According to LDA, Sc3InN4 in P21/m (+1.5% uniaxial strain along [100]) has a calculated band gap of 0.77 eV.
According to HSE06@PBE, NaBaZrBiO6 in F-43m has a calculated band gap of 2.86 eV.
At the PBE0@PBE level, ordered Hf₀.₇₅Zr₀.₂₅O₂ in P-4m2 ((100)-plane biaxial strain: +1.6%, cell clamped out of plane) shows a calculated band gap of 7.03 eV.
At the r2SCAN level, La₂YAlO₆ in Pm shows a calculated band gap of 3.57 eV.
According to PBEsol, GaAlBN₃ in P3m1 (P = 9 GPa) has a calculated band gap of 2.77 eV.
At the HSE06@PBE level, ZrSn₄S₁₀ in P-3m1 shows a calculated band gap of 1.86 eV.
At the GW (G0W0@PBE) level, InF₃ in R-3c shows a calculated band gap of 7.19 eV. In experiments on it, the band gap is 8.2 eV.
At the rSCAN level, W3MoTe8 in Pm (at 2 GPa) shows a calculated band gap of 0.00 eV.
According to PBE, PtPb₂ in I4/mcm has a calculated band gap of 0.00 eV.
At the r2SCAN level, Y₂Al₃BN₆ in Cm (P = 3 GPa) shows a calculated band gap of 2.56 eV.
At the LAK level, CdO in P4₂/mnm shows a calculated band gap of 0.26 eV. In the lab, CdO (rocksalt, Fm-3m) shows a band gap of 0.84 eV (300 K, indirect).
According to SCAN, PbBi in P4/mmm ((110)-plane biaxial strain: -3%, cell clamped out of plane) has a calculated band gap of 0.00 eV.
According to PBE, NaPtInPb in F-43m has a calculated band gap of 0.00 eV.
At the GW (G0W0@PBE) level, BaCa₂As₂ in P-3m1 shows a calculated band gap of 2.17 eV.
According to GW (G0W0@PBE), Al₃PAsSb in P3m1 (P = 2 GPa) has a calculated band gap of 1.03 eV.
At the HSE06 level, LiNbSO in Pmm2 shows a calculated band gap of 0.00 eV.
At the PBE+D3(BJ) level, ZrPtP2Cl2 in Pm (remark: doubtful: the gap is so narrow that the bands may be crossed or inverted) shows a calculated band gap of 0.14 eV.
According to optB86b-vdW, TiTaNbC₃ in P3m1 (+1.5% isotropic strain within the (10-10) plane) has a calculated band gap of 0.00 eV.
At the HSE06@PBE level, CdCl2 in R-3m shows a calculated band gap of 4.71 eV. In the lab, CdCl2 (R-3m) shows a band gap of 6.4 eV (single crystal, near-normal-incidence reflectance).
According to PBEsol, rutile GeO2 in P42/mnm (+4.5% shear strain between [100] and [001]) has a calculated band gap of 1.56 eV. In the lab, unstrained GeO2 (rutile, P42/mnm) shows an optical gap of 5.35 eV (direct-allowed transition).
At the HSEsol level, beta-FeP₄ (-4.5% isotropic strain within the (001) plane) shows a calculated band gap of 1.87 eV. In the lab, unstrained FeP4 (monoclinic, P21/c) shows a band gap of 0.32 eV (300 K, thermal gap, twice the resistivity activation energy, resistivity vs temperature).
According to r2SCAN, ordered Mg₀.₅Zn₀.₅O in P3m1 (sheared by +4.5% between the [1-100] and [11-20] axes) has a calculated band gap of 2.24 eV. Experiment gives Mg0.5Zn0.5O (alloy) a band gap of 4.5 eV (film, metastable solid solution).
At the PBEsol0 level, CdHg3Se4 in P-43m (-1.5% biaxial strain in the (001) plane, other dimensions held) shows a calculated band gap of 0.00 eV.
According to PBE0@PBE, Mg3CTe in Pm-3m (+0.8% biaxial strain in the (001) plane) has a calculated band gap of 2.02 eV.
According to PBEsol, Hf2ZrMoN4 in P3m1 (-1% biaxial strain in the (0001) plane) has a calculated band gap of 0.00 eV.
According to GW (G0W0@PBE), SrTiO₃ in Amm2 has a calculated band gap of 3.57 eV. Experiment gives SrTiO3 (perovskite, Pm-3m) a band gap of 3.26 eV.
At the PBE0@PBE level, MgCdHf₂O₆ in R3 (sheared by +3.38% between the [0001] and [11-20] axes) shows a calculated band gap of 6.02 eV.
At the PBE level, In4Al2P3Sb3 in P3m1 (+2.25% uniaxial strain along [0001]) shows a calculated band gap of 0.00 eV.
At the PBEsol level, PtInSn in P4/mmm shows a calculated band gap of 0.00 eV.
At the HSE06@PBE level, a free-standing 2D crystal of ZrPtS₂Se₂ (uniaxial strain εyy = +0.75%, y in-plane and ⊥ shortest lattice vector) shows a calculated band gap of 1.21 eV.
At the HSE06@PBE level, Hf₅SiN₈ in R-3m (P = 15 GPa) shows a calculated band gap of 2.11 eV.
At the vdW-DF-cx level, ZrSnTe₄ in P-3m1 (+0.5% isotropic strain within the (0001) plane) shows a calculated band gap of 0.00 eV.